Q: What does PET-OMat-S (machine-learned potential) give for CuIn<sub>2</sub>LiSe<sub>4</sub> [I-4, #82] (-1.5% (001) biaxial strain)?
A: The atomic volume is 25.7 Å³ per atom.

Q: What does r²SCAN give for eta2-AlCu?
A: The atomic volume is 13.7 Å³ per atom.
In the lab, AlCu (C2/m) shows a volume of 14.03 Å³/atom (diffraction).

Task: estimate the r²SCAN result for Ba<sub>2</sub>O<sub>6</sub>ReZn [Fm-3m, #225].
Answer: atomic volume 13.4 Å³ per atom

Task: estimate the PET-OMat-S (machine-learned potential) result for silver [Fm-3m, #225].
Answer: atomic volume 17.9 Å³ per atom
As measured, it has a volume of 17.06 Å³/atom (diffraction).

Task: estimate the SevenNet-l3i5 (machine-learned potential) result for Cd<sub>2</sub>MgS<sub>3</sub> [P3m1, #156].
Answer: atomic volume 25.1 Å³ per atom

Task: estimate the SevenNet-l3i5 (machine-learned potential) result for AlSbZr<sub>6</sub> [C2/m, #12] (+1% (001) biaxial strain).
Answer: atomic volume 22.1 Å³ per atom

Q: What does PBEsol give for La2PbSnO6 [P4/mmm]?
A: The atomic volume is 15.1 Å³ per atom.

Task: estimate the EAM (force field) result for MoW<sub>4</sub> [R-3m, #166] (+1% (0001) biaxial strain).
Answer: atomic volume 16.1 Å³ per atom

Q: What does LDA give for AgBr<sub>2</sub>K [P-3m1, #164]?
A: The atomic volume is 26.8 Å³ per atom.

Q: What does PBE+D3(BJ) give for S<sub>3</sub>SeSnW [P3m1, #156]?
A: The atomic volume is 20.1 Å³ per atom.

Task: estimate the PET-MAD-S 1.6 (machine-learned potential) result for Ba<sub>2</sub>OPbSr [P4/mmm, #123] (+3.6% (001) biaxial strain).
Answer: atomic volume 32.7 Å³ per atom

Task: estimate the PBE result for Ge<sub>3</sub>Ni<sub>5</sub> [Cmmm, #65].
Answer: atomic volume 12.2 Å³ per atom

Q: What does revPBE give for HfZrN2 [P-3m1] (P-3m1 order with 25% unlike pairs)?
A: The atomic volume is 12.1 Å³ per atom.

Task: estimate the PET-MAD-S 1.6 (machine-learned potential) result for silica [P6<sub>4</sub>22, #181] (-1.6% (0001) biaxial strain).
Answer: atomic volume 13.5 Å³ per atom
In the lab, unstrained SiO2 (P6222) shows a volume of 13.23 Å³/atom (diffraction).

Task: estimate the PET-MAD-S 1.6 (machine-learned potential) result for rock-salt tin(II) telluride.
Answer: atomic volume 32.6 Å³ per atom
In the lab, it shows a volume of 31.55 Å³/atom (diffraction).

Task: estimate the MACE-MPA-0 (machine-learned potential) result for SrCu2B2O6 [I4/mcm] (remark: not the ground state).
Answer: atomic volume 13.0 Å³ per atom
As measured, it has a volume of 12.25 Å³/atom (diffraction).

Task: estimate the LDA result for CsCuNa<sub>2</sub>Se<sub>2</sub> [P4mm, #99].
Answer: atomic volume 28.0 Å³ per atom

Q: What does PBE give for Fe4Co3Ni [I4/mmm] (-1.2% biaxial strain in the (100) plane)?
A: The atomic volume is 11.4 Å³ per atom.

Q: What does PBE give for Br<sub>4</sub>Cs<sub>6</sub>O [R-3c, #167] (+0.8% (0001) biaxial strain)?
A: The atomic volume is 45.9 Å³ per atom.

Task: estimate the r²SCAN result for Br<sub>4</sub>Cd<sub>3</sub>F<sub>2</sub> [I4/mmm, #139].
Answer: atomic volume 30.1 Å³ per atom

Q: What does PBEsol give for AlLu<sub>3</sub>O<sub>6</sub> [Pm, #6]?
A: The atomic volume is 12.8 Å³ per atom.

Task: estimate the PBE result for AlK<sub>2</sub>LaTe<sub>4</sub> [C2/m, #12].
Answer: atomic volume 35.9 Å³ per atom

Q: What does PBE give for PbHfMoO6 [F-43m]?
A: The atomic volume is 14.3 Å³ per atom.

Q: What does PBE+U give for GdCo2Ni2B [Cmm2]?
A: The atomic volume is 12.5 Å³ per atom.